Computed values

Within WC, FeB-type TiSi is found to have a mean density of states in a window of roughly ±0.4 eV centred on EF of 0.400 states/eV per atom.

Within DFT (PBE), orthorhombic TaTiCo6Al4 (space group #25) ((001) biaxial strain, ε = -0.5%) is found to have a mean density of states in a window of roughly ±0.4 eV centred on EF of 0.525 states/eV per atom, a spin polarisation near the Fermi level of 29.62 %, a maximum local spin moment of 0.611 Bohr magnetons, an elastic strain energy of 0.544 meV atom⁻¹ and an avg. in-plane stress (+ = tension) of -1.390 GPa.

Within DFT (PBE), tetragonal Ba3Fe2O5Se (space group #123) is found to have a mean density of states in a window of roughly ±0.4 eV centred on EF of 0.341 states/eV per atom, a spin polarisation near the Fermi level of -30.95 % and a maximum local spin moment of 3.102 Bohr magnetons.

trigonal Co2AuCu3Sn6 (space group #149) was studied in LAK, where its mean density of states in a window of roughly ±0.4 eV centred on EF equals 0.439 states/eV per atom.

tetragonal MnRuCo2Pt2Ni2 (space group #123) (under biaxial strain of -3.6% in the (001) plane, other dimensions fixed) was studied in r2SCAN meta-GGA, where its mean density of states in a window of roughly ±0.4 eV centred on EF equals 0.724 states/eV per atom, its spin polarisation near the Fermi level equals -8.68 %, its maximum local spin moment equals 3.513 Bohr magnetons, its elastic strain energy equals 54.48 meV atom⁻¹ and its avg. in-plane stress (+ = tension) equals -20.98 GPa.

Within WC, trigonal TaReS4 (space group #164) (6 GPa) is found to have a mean density of states in a window of roughly ±0.4 eV centred on EF of 0.699 states/eV per atom.

orthorhombic TiNiSi (space group Pnma) was studied in DFT (PBE), where its mean density of states in a window of roughly ±0.4 eV centred on EF equals 0.561 states/eV per atom.

Within LAK, Mg4VN4 (space group P-43m) (no spin) (remark: doubtful) is found to have a mean density of states in a window of roughly ±0.4 eV centred on EF of 0.448 states/eV per atom.

Within DFT-LDA, trigonal Sn6C5Ge (space group #156) (remark: doubtful) is found to have a mean density of states in a window of roughly ±0.4 eV centred on EF of 0.198 states/eV per atom.

Within r2SCAN meta-GGA, NaYIr5Cu5 (space group Cmm2) is found to have a mean density of states in a window of roughly ±0.4 eV centred on EF of 0.629 states/eV per atom.

Within r2SCAN+rVV10, orthorhombic TaMo2ReS8 (space group #25) ((010) biaxial strain, ε = -1.5%) is found to have a mean density of states in a window of roughly ±0.4 eV centred on EF of 0.390 states/eV per atom.

Within r2SCAN meta-GGA, TaNbCN (space group Cm) (Cm order with 62% unlike pairs) is found to have a mean density of states in a window of roughly ±0.4 eV centred on EF of 0.488 states/eV per atom.

monoclinic SnSi2 (space group #12) (uniaxial strain ∥ [001]: -1%) was studied in DFT (PBE), where its mean density of states in a window of roughly ±0.4 eV centred on EF equals 0.142 states/eV per atom, its elastic strain energy equals 0.773 meV atom⁻¹ and its stress along the uniaxial loading direction (positive for tension) equals -0.886 GPa.

hexagonal ScMn6Ge6 (space group #191) was studied in r2SCAN meta-GGA, where its mean density of states in a window of roughly ±0.4 eV centred on EF equals 0.393 states/eV per atom, its spin polarisation near the Fermi level equals -9.26 % and its maximum local spin moment equals 2.373 Bohr magnetons. Experimentally, it has an ordered moment of 2.12 μB (for Mn, 1.5 K, neutron powder diffraction).

Within DFT (PBEsol), trigonal SnSi11 (space group #156) is found to have a mean density of states in a window of roughly ±0.4 eV centred on EF of 0.082 states/eV per atom.

trigonal HfZrTi2Re8 (space group #156) was studied in DFT (PBEsol), where its mean density of states in a window of roughly ±0.4 eV centred on EF equals 1.004 states/eV per atom.

Within LDA+U, tetragonal CuSnZnO3 (space group #99) (remark: doubtful) is found to have a mean density of states in a window of roughly ±0.4 eV centred on EF of 0.257 states/eV per atom.

orthorhombic Ca3Zn4P4 (space group #71) was studied in DFT (PBEsol), where its mean density of states in a window of roughly ±0.4 eV centred on EF equals 0.172 states/eV per atom.

MoGe2 (space group Pnma) was studied in rSCAN, where its mean density of states in a window of roughly ±0.4 eV centred on EF equals 0.121 states/eV per atom.

Within DFT (PBE), rhombohedral NbRu3O8 (space group #148) (uniaxial ε_[1-100] = -3.6%, ε⊥ = 0) is found to have a mean density of states in a window of roughly ±0.4 eV centred on EF of 0.637 states/eV per atom, an elastic strain energy of 19.19 meV atom⁻¹ and a stress along the uniaxial loading direction (positive for tension) of -16.91 GPa.

trigonal Ga3N2Sb (space group #156) was studied in DFT-LDA (remark: doubtful), where its mean density of states in a window of roughly ±0.4 eV centred on EF equals 0.203 states/eV per atom.

Within GFN1-xTB (tight binding), trigonal Nb4S6SeTe (space group #156) is found to have a mean density of states in a window of roughly ±0.4 eV centred on EF of 1.036 states/eV per atom.

ZrVSe4 (space group Pc) (+1.6% biaxial strain in the (001) plane, other dimensions held) was studied in DFT (PBEsol), where its mean density of states in a window of roughly ±0.4 eV centred on EF equals 0.378 states/eV per atom, its spin polarisation near the Fermi level equals 72.94 %, its maximum local spin moment equals 1.282 Bohr magnetons, its elastic strain energy equals 5.351 meV atom⁻¹ and its avg. in-plane stress (+ = tension) equals 2.508 GPa.

trigonal PbGe11 (space group #156) was studied in DFT (PBEsol), where its mean density of states in a window of roughly ±0.4 eV centred on EF equals 0.129 states/eV per atom, its VRH shear modulus G equals 35.34 GPa, its E_VRH equals 88.95 GPa, its single-crystal elastic constant C11 equals 110.7 GPa, its single-crystal elastic constant C12 equals 40.43 GPa and its single-crystal elastic constant C13 equals 29.84 GPa.